Simulation summary

At the PET-MAD-S 1.6 (machine-learned potential) level, Pt$_2$NiSi$_3$ in R3m, No. 160 (-2% biaxial strain in the (11-20) plane) shows a volume of 15.2 Å³/atom.
At the PBEsol level, LaMnAl in Imma shows a volume of 20.1 Å³/atom.
At the r²SCAN level, MnCo4In3 in R-3m (+1% biaxial strain in the (0001) plane) (remark: doubtful) shows a volume of 14.5 Å³/atom.
According to PBEsol, UNi$_5$Si$_3$ in P4/mmm, No. 123 has a volume of 12.7 Å³/atom.
At the MACE-MPA-0 (machine-learned potential) level, IrCo$_5$Ag$_2$ in Amm2, No. 38 shows a volume of 13.3 Å³/atom.
According to r²SCAN, Mg$_2$HfGeO$_6$ in R3, No. 146 (+1.2% uniaxial strain along [0001]) has a volume of 10.5 Å³/atom.
At the PBEsol level, AsTlF$_6$ in R-3, No. 148 shows a volume of 16.4 Å³/atom.
According to r²SCAN, UCoGa$_5$ in P4/mmm, No. 123 has a volume of 16.7 Å³/atom. In the lab, it shows a volume of 17.24 Å³/atom (diffraction).
At the PBEsol level, Cu$_4$SiGeTe$_6$ in Cm, No. 8 (-1.6% biaxial strain in the (100) plane) shows a volume of 25.3 Å³/atom.
According to CHGNet 0.3.0 (machine-learned potential), B2 ErZn in Pm-3m, No. 221 has a volume of 22.1 Å³/atom.
According to PET-OMat-S (machine-learned potential), RuRhP in F-43m, No. 216 has a volume of 14.2 Å³/atom.
At the r²SCAN level, RbFeCl₃ in No. 221 (-0.75% [001] uniaxial strain) (remark: doubtful: the cell isn't fully relaxed) shows a volume of 24.1 Å³/atom.
At the PBEsol level, Ga$_4$TaNb$_3$O$_{16}$ in C2, No. 5 (-1.2% uniaxial strain along [001]) shows a volume of 10.5 Å³/atom.
At the PBEsol level, SrMgO$_4$ in C2, No. 5 (+0.5% biaxial strain in the (100) plane) shows a volume of 12.2 Å³/atom.
At the vdW-DF-C09 level, CuTi$_2$Te$_4$ in C2/m, No. 12 shows a volume of 23.6 Å³/atom.
At the optPBE-vdW level, CdVO$_3$ in I4/mcm, No. 140 shows a volume of 11.0 Å³/atom. Experiment gives CdVO3 (Pnma) a volume of 13.39 Å³/atom (diffraction).
At the LDA level, hydrogen iodide in Pnma, No. 62 shows a volume of 23.9 Å³/atom. When HI (C2/c) is measured, the volume is 28.91 Å³/atom (diffraction).
According to SevenNet-l3i5 (machine-learned potential), LaCoGe in P4/nmm, No. 129 (-2.25% biaxial strain in the (001) plane) has a volume of 20.6 Å³/atom. When unstrained LaCoGe (P4/nmm) is measured, the volume is 20.60 Å³/atom (diffraction).
According to HSE06, MgCd$_3$SSe$_3$ in P3m1, No. 156 (-3% biaxial strain in the (0001) plane) has a volume of 26.5 Å³/atom.
At the PET-OMat-S (machine-learned potential) level, CoNiCu in P3m1, No. 156 (at 4 GPa) shows a volume of 10.9 Å³/atom.
At the r²SCAN level, Sn$_2$Pb$_3$Si$_3$ in Amm2, No. 38 (+0.75% biaxial strain in the (001) plane) shows a volume of 31.5 Å³/atom.
At the r2SCAN+D3(BJ) level, C$_4$H$_6$O$_2$Te$_2$ in P-1, No. 2 shows a volume of 13.1 Å³/atom.
According to PBEsol, Mg$_2$Cu$_3$Si in R-3m, No. 166 has a volume of 14.0 Å³/atom.
According to LDA, SrPtTeO$_6$ in P312, No. 149 has a volume of 13.6 Å³/atom.
At the r²SCAN level, Al$_3$Mo$_2$Cu in P4/mmm, No. 123 (-1% biaxial strain in the (001) plane) shows a volume of 14.6 Å³/atom.
According to PET-OMat-S (machine-learned potential), Hf$_2$ZrNi$_4$Ge$_2$Si$_2$ in Immm, No. 71 has a volume of 14.5 Å³/atom.
According to HSE06+D3(BJ), C₁₂H₁₆Cl₂AuN₄O₂ in P1̄ (+1.6% (001) biaxial strain) has a volume of 10.4 Å³/atom.
At the MS-PBEl level, Mg$_3$NbAu$_4$ in P4/mmm, No. 123 (+2% biaxial strain in the (001) plane) shows a volume of 17.5 Å³/atom.
At the PBEsol level, Re3Pb in P4mm shows a volume of 17.5 Å³/atom.
According to SCAN+rVV10, AgScInAl in Pmmm, No. 47 (-0.75% uniaxial strain along [010]) has a volume of 18.9 Å³/atom.
At the PBEsol level, CuPS$_2$ in R3m, No. 160 shows a volume of 18.1 Å³/atom.
At the PBEsol level, URuB$_4$ in Cmmm, No. 65 (+2% uniaxial strain along [001]) shows a volume of 9.9 Å³/atom.